First-principles data

crystal; space group; case; functional; remark; result; experiment
Al2InGaSe4; -; 2D sheet; AM05; doubtful; conduction band minimum below the vacuum level 3.80 eV; -
Hf3ZrS8; C2/m; sheet, 2 layers; vdW-DF-cx; -; theoretical band gap 1.00 eV; -
YPb3(111); #221; 17.0 Å thick layer; PET-OMat-S (machine-learned potential); -; γ_surf 0.34 J/m^2; -
TaMo4; #87; Zr-for-Ta substitution (Zr_Ta), 1 out of 5; LDA; -; "cell length a 7.040 angstrom; length of lattice vector c 3.148 angstrom; average bond length at the dopant site (8 nearest neighbors) 2.767 angstrom; change in average atomic volume 0.653 %"; -
WMoO6; #99; N-for-O substitution (N_O) (next to 1 W), doped with 16.7% nitrogen; revPBE; -; "net μ_spin per cell 1 Bohr magnetons; maximum local spin moment 0.548 Bohr magnetons"; -
In5As4Sb; #8; -; PET-MAD-S 1.6+D3(BJ) (machine-learned potential); -; "Voigt–Reuss–Hill shear modulus 23.10 GPa; aggregate Young's modulus Y (VRH) 60.68 GPa; Poisson's ratio (Hill) 0.313; Vickers hardness H_V from an empirical formula 3.488 GPa"; -
Ni3In2Bi2(001); #12; 10.2 Å thick layer; LDA; -; γ_surf 0.96 J/m^2; -
ZrCuSiAs; #129; Sn-for-As substitution (Sn_As), 1 out of 8; r2SCAN+rVV10; doubtful: it includes the strain energy of another functional's geometry; ΔE_sub 1.65 eV; -
c-BN(110); -; 5.1 Å thick layer; PBEsol; -; conduction band minimum below the vacuum level 4.05 eV; BN (cubic, F-43m): electron affinity = -0.3 eV
Sc5InN6; #10; neutral missing N atom (v_N) (site 4 of 4), 24-atom simulation cell, with respect to the elemental phases; PET-OMat-S (machine-learned potential); -; ΔE_f 3.84 eV; -
ScPdSb; #44; Au-for-Pd substitution (Au_Pd), 1 in every 8, with +0.75% equibiaxial strain parallel to (110) in the ordered crystal's frame; PBEsol; -; "cell length a 4.448 angstrom; cell length b 4.482 angstrom; length of lattice vector c 6.339 angstrom; average bond length at the dopant site (8 nearest neighbors) 2.791 angstrom; change in average atomic volume 0.537 %"; -
InGaAlAs3; #6; -; r2SCAN+D3(BJ); doubtful: it includes the strain energy of another functional's geometry; mixing energy relative to In2AlAs3 and Ga2AlAs3 in the Pm structure 10.49 meV per atom; -
Ga4Al4P3As5; #6; Si-for-Ga substitution (Si_Ga) (site 4 of 4), 1 out of 8; r2SCAN; doubtful; ΔE_sub 1.63 eV; -
SnSi5; P21/m; -; GFN1-xTB (tight binding); -; "Voigt–Reuss–Hill shear modulus 38.94 GPa; aggregate Young's modulus Y (VRH) 100.9 GPa; highest Γ-point phonon frequency of the simulation cell 488.5 cm⁻¹; Poisson's ratio (Hill) 0.296; Vickers hardness H_V from an empirical formula 5.880 GPa; polycrystalline longitudinal sound velocity 6.614 km s⁻¹"; -
TiNbO4; -; slab cut parallel to the (100) plane, ~10 Å thick ({110} of the parent tetragonal lattice), outermost O replaced by S; RPBE; -; theoretical band gap 0.00 eV; -
CdZn2S3; #119; Au-for-Cd substitution (Au_Cd), 1 out of 5; PBE; -; "cell length a 3.916 angstrom; length of lattice vector c 17.08 angstrom; average bond length at the dopant site (4 nearest neighbors) 2.489 angstrom; change in average atomic volume -0.883 %"; -
Si4GeSn3; #160; neutral missing Si atom (v_Si) (site 3 of 4), periodic cell with 32 atoms; PBEsol; -; "average outward displacement of the defect's nearest neighbors -0.249 angstrom; maximum atomic displacement in the host lattice 0.446 angstrom"; -
Cs5RbCl6; #164; neutral interstitial H atom (H_i), periodic cell with 36 atoms; LDA; doubtful; theoretical width of the largest electronic gap close to E_F 1.981 eV; -
GeSb2Te4(10-11); #166; 3.7 Å thick layer; PBEsol; -; γ_surf 0.43 J/m^2; -
awaruite (Ni3Fe); -; -; vdW-DF-C09; -; "density of states N(E) averaged over approximately E_F ± 0.2 eV 0.752 states/eV per atom; spin polarization near E_F -59.45 %; maximum local spin moment 2.811 Bohr magnetons"; ordered moment = 2.97 μB (Cu3Au type (L1_2), for Fe, 298 K, neutron diffraction and magnetization)
W3MoSTe7; #6; 2D sheet, 1-layer slab; SevenNet-0 (machine-learned potential); doubtful: it includes the strain energy of another functional's geometry; heat of formation -0.25 eV per atom; -
chalcopyrite CaGeN2(110); -; 7.7 Å thick layer; PBEsol+D3(BJ); doubtful: it includes the strain energy of another functional's geometry; γ_surf 1.85 J/m^2; -
Na2MnCl4; #55; -; MACE-MPA-0 (machine-learned potential); -; V/N 23.4 A^3/atom; volume = 22.66 Å³/atom (diffraction)
SiC; P3m1; N substituting for C (site 4 of 5), 5% N; optB88-vdW; -; "theoretical width of the largest electronic gap close to E_F 1.481 eV; theoretical gap between the highest occupied and lowest unoccupied levels 0.000 eV"; undoped SiC (4H, P63mc): band gap = 3.2 eV (300 K)